mBEEF gives Au5Ni4 [C2/m] (remark: doubtful) a net magnetization of 0.27 Bohr magnetons per atom.
PBEsol predicts that PbCd2Se2Te [Immm] has a cell volume per atom of 25.9 Å3/atom.
r2SCAN+D3(BJ) gives C14H14Cl2N2OHg [P-1] (on the lattice of C14H14Cl2N2OZn) a theoretical smallest valence-to-conduction band gap at the same k-point of 2.110 eV.
mBJ gives ordered Sn0.75Si0.25SSe [P2/m] (-0.75% equibiaxial strain in (100)) a theoretical electronic band gap of 1.37 eV.
MACE-MPA-0 (machine-learned potential) gives CuCd2InS4 [Cm] a compression modulus of 52 GPa.
PBEsol gives MgCu2SiS2TeSe [Cc] a DOS near E_F (about ±0.4 eV) of 0.382 states/eV per atom.
BLYP predicts that NaSrSbCl6 [P312] has a compression modulus of 22 GPa.
sX-LDA gives GeZrO3 [P4mm] a theoretical smallest valence-to-conduction band gap at the same k-point of 3.348 eV and a median of the energy distribution of optical transitions of 7.637 eV.
r2SCAN+D3(BJ)-ATM gives C8H12O4 [P-1] (remark: doubtful) a m_e* of 4.50 mₑ.
r2SCAN predicts that Ga5AlP4Sb2 [P3m1] (same cell size and shape as Ga5AlAs4Sb2) has a theoretical electronic band gap of 0.00 eV.
HSE06 predicts that ordered Mg0.25Hg0.5Zn0.25Te [Pmm2] (-3% uniaxial deformation along [001], cell otherwise fixed) has an average nearest-neighbor distance of 2.712 Å, a smallest first-neighbour distance of tellurium of 2.640 Å and a distance from Te to its farthest first-shell neighbor of 2.815 Å.
PET-OMat-S (machine-learned potential) gives Sc4PSeS2 [Imma] (Imma configuration, 62% heteroatomic pairs) a v_t (polycrystal) of 3.584 km/s and an elastic Debye temperature θ_D of 446.0 K.
PET-OMat-S (machine-learned potential) gives CaPb4Te5 [I4/m] an isotropic shear modulus μ (Hill approximation) of 19.48 GPa, a Young's modulus (Voigt–Reuss–Hill average) of 50.12 GPa, an elastic stiffness coefficient c11 of 83.52 GPa, an elastic stiffness coefficient c12 of 22.76 GPa, an elastic stiffness coefficient c13 of 11.23 GPa and an elastic stiffness coefficient c33 of 94.69 GPa.
rVV10 predicts that C2N4O4S3 [C2/c] has a cell volume per atom of 14.8 Å3/atom. In experiments on it, the volume is 15.61 Å³/atom (293 K, diffraction).
SevenNet-0 (machine-learned potential) predicts that CuAl2PSe2 [I-4m2] (remark: without LO-TO splitting) has a highest Γ-point phonon frequency of 391 cm-1.
LDA predicts that Ca2Pt2Al [Immm] has a DOS near E_F (about ±0.2 eV) of 0.418 states/eV per atom.